Simulation summary

tetragonal AlGaTiGe (No. 119) | DFT-r2SCAN | calculated Eg: 0.00 eV
cubic OsSbSe (No. 198) | DFT-PBE | calculated Eg: 0.00 eV
orthorhombic VLiRb2O4 (No. 36) | DD-r2SCANH with spin-orbit coupling | calculated Eg: 7.76 eV [measured: optical gap 3.8 eV (at an unstated temperature, by diffuse reflectance, on a polycrystalline sample)]
trigonal TaSeS (No. 164) | r2SCAN+rVV10 | calculated Eg: 0.00 eV [measured: band gap 0 eV (1T, a metal, no gap)]